{"formula": "tetragonal spinel ZnV2O4", "case": "+1% (100) biaxial strain", "xc": "HSE06", "magnetic moment [Bohr magnetons per atom]": 0.00}
{"formula": "ZnSe", "sg": "R3m", "xc": "HSE06", "calculated bandgap energy [eV]": 2.36, "measured": "ZnSe (zincblende, F-43m): band gap = 2.67 eV"}
{"formula": "Ta3Nb2CrC6", "sg": "P3m1", "xc": "GGA-PBEsol", "V/N [Å³ per atom]": 10.6}
{"formula": "MnFe5Ga2", "sg": "I4/mmm", "xc": "GGA-PBEsol", "ΔHf [eV per atom]": -0.05}
{"formula": "La3Au3Sb2AsH3", "sg": "R3", "xc": "r²SCAN", "ΔHf [eV per atom]": -0.88}
{"formula": "La2Si2O7", "sg": "C2/m", "xc": "G0W0+BSE", "remark": "doubtful", "lowest direct exciton binding energy [eV]": 0.844, "index of refraction at 589 nm (excitons included)": 1.797, "measured": "La2Si2O7 (phase not stated): refractive index = 1.752 (at 589 nm, least principal value)"}
{"formula": "CrFe2Ni5", "sg": "I4/mmm", "xc": "SevenNet-0 (machine-learned potential)", "V/N [Å³ per atom]": 11.1}
{"formula": "ordered Ag2In0.5Ga0.5BS4", "sg": "C2", "xc": "HSE03", "calculated Eg^dir [eV]": 2.425}
{"formula": "La2TiN2Se2", "sg": "I4/mmm", "xc": "PET-OMat-S+D3(BJ) (machine-learned potential)", "lowest zone-center optical phonon frequency (negative if imaginary) [1/cm]": -147.5}
{"formula": "InSb", "sg": "Pmna", "xc": "rSCAN", "electronic DOS in a window of about ±0.4 eV centered on the Fermi energy [states/eV per atom]": 0.497}
{"formula": "VMnFeGa", "sg": "F-43m", "xc": "MS-B86bl", "remark": "doubtful", "electronic DOS in a window of about ±0.2 eV centered on the Fermi energy [states/eV per atom]": 0.594, "average band velocity magnitude at EF [10⁵ m/s]": 2.007, "near-EF spin polarization [%]": -92.46, "largest on-site spin moment [μ_B]": 1.238}
{"formula": "MnRuRhGe", "sg": "F-43m", "case": "-3% (001) biaxial strain", "xc": "GGA-PBEsol", "electronic DOS in a window of about ±0.2 eV centered on the Fermi energy [states/eV per atom]": 0.618, "average band velocity magnitude at EF [10⁵ m/s]": 2.318, "near-EF spin polarization [%]": 81.44, "largest on-site spin moment [μ_B]": 3.272, "MAE per atom (> 0 for easy axis) [meV per atom]": 0.062, "magneto-crystalline anisotropy energy (MAE) per volume (positive values favour an easy axis) [MJ/m³]": 0.761}
{"formula": "Ag2CdSiS2Se2", "sg": "C2", "case": "+0.8% (001) biaxial strain", "xc": "HSE06", "distance from Cd to its farthest first-shell neighbor [Å]": 2.676}
{"formula": "Sm2CrMoO8", "sg": "I-4m2", "case": "+4.5% uniaxial strain along [001], other dimensions held", "xc": "HSE06", "remark": "doubtful: the run may have ended in a false, metastable or unconverged electronic or spin state", "calculated bandgap energy [eV]": 0.00}
{"formula": "WTi2Mo2C5", "sg": "R3m", "xc": "GGA-PBEsol", "V/N [Å³ per atom]": 10.1}
{"formula": "Mg3Hg2Te5", "sg": "I-4m2", "xc": "r²SCAN", "V/N [Å³ per atom]": 34.5}
{"formula": "YFe2", "sg": "Fd-3m", "xc": "PBEsol+SOC", "magnetic moment [Bohr magnetons per atom]": 0.96, "measured": "saturation moment per atom = 0.97 μB"}
{"formula": "C6H4ClNO2", "sg": "P-1", "xc": "r²SCAN+D3(BJ)", "remark": "doubtful", "hole conductivity effective mass (directional harmonic mean) [m₀]": 5.568}
{"formula": "Co3Pt2PdNi2", "sg": "Pmmm", "xc": "GGA-PBEsol", "magnetic moment [Bohr magnetons per atom]": 1.01}
{"formula": "CrAu5", "sg": "C2/m", "case": "+2% axial strain in the [001] direction", "xc": "r²SCAN", "magnetic moment [Bohr magnetons per atom]": 0.00}
{"formula": "NiAgPt", "sg": "Imma", "case": "at 4.5 GPa", "xc": "HSE06", "magnetic moment [Bohr magnetons per atom]": 0.32}
{"formula": "Pd5S", "sg": "C2/m", "xc": "RPA@r²SCAN", "remark": "doubtful: it includes the strain energy of another functional's geometry", "ΔHf [eV per atom]": -0.07}
{"formula": "CsB3S5", "sg": "P1", "case": "+3% uniaxial strain along [100], other dimensions held", "xc": "HSE06", "mean nearest-neighbour (NN) spacing [Å]": 2.018, "distance from cesium to the closest atom in its first coordination shell [Å]": 3.600, "distance from Cs to its farthest first-shell neighbor [Å]": 4.438}
{"formula": "SnCd2ZnSe4", "sg": "P1", "xc": "PET-OMAD-S+D3(BJ) (machine-learned potential)", "bulk modulus K [GPa]": 44}
{"formula": "CaC2", "sg": "I4/mmm", "case": "at 4 GPa", "xc": "GGA-PBEsol", "remark": "without LO-TO splitting", "ω_max(Γ) [1/cm]": 1873, "measured": "CaC2 (I4/mmm) at ambient pressure: highest zone-centre phonon = 1860 cm⁻¹ (powder)"}
{"formula": "MnPtFe6", "sg": "P-6m2", "xc": "MACE-MPA-0 (machine-learned potential)", "shear modulus (VRH average) [GPa]": 46.76, "Young's modulus E in the Hill approximation [GPa]": 123.6, "single-crystal elastic constant C11 [GPa]": 195.4, "single-crystal elastic constant C12 [GPa]": 111.7, "single-crystal elastic constant C13 [GPa]": 49.60, "single-crystal elastic constant C33 [GPa]": 231.6}
{"formula": "SmPt2Zn2", "sg": "P4/mmm", "case": "+1.6% biaxial strain in the (110) plane, other dimensions held", "xc": "r²SCAN", "electronic DOS in a window of about ±0.2 eV centered on the Fermi energy [states/eV per atom]": 0.882, "near-EF spin polarization [%]": 60.46, "average in-plane normal stress (+ tensile, − compressive) [GPa]": 3.960}
{"formula": "Ba2Li2STeF2", "sg": "P4mm", "xc": "r²SCAN+rVV10", "V/N [Å³ per atom]": 21.9}
{"formula": "BaBi2", "sg": "Cmcm", "xc": "HSE06", "electronic DOS in a window of about ±0.2 eV centered on the Fermi energy [states/eV per atom]": 0.224, "energy difference ΔE with respect to the P21/m phase [meV per atom]": 43.49}
{"formula": "NbO2", "sg": "Fm-3m", "xc": "MACE-MPA-0 (machine-learned potential)", "ΔHf [eV per atom]": -2.42, "measured": "NbO2 (I41/a): formation enthalpy = -796.2 kJ/mol, or -2.751 eV/atom (298 K)"}
{"formula": "WCrO6", "case": "2D sheet, at the lattice parameters of WMoO6", "xc": "LDA+U", "remark": "doubtful", "E_vac − E_CBM [eV]": 8.30}
{"formula": "KAlTe2", "sg": "P42/m", "case": "-1.5% (001) biaxial strain", "xc": "HSE06", "calculated Eg^dir [eV]": 3.080, "hole conductivity effective mass (directional harmonic mean) [m₀]": 0.906, "strain energy Es [meV per atom]": 0.836, "average in-plane normal stress (+ tensile, − compressive) [GPa]": -0.177}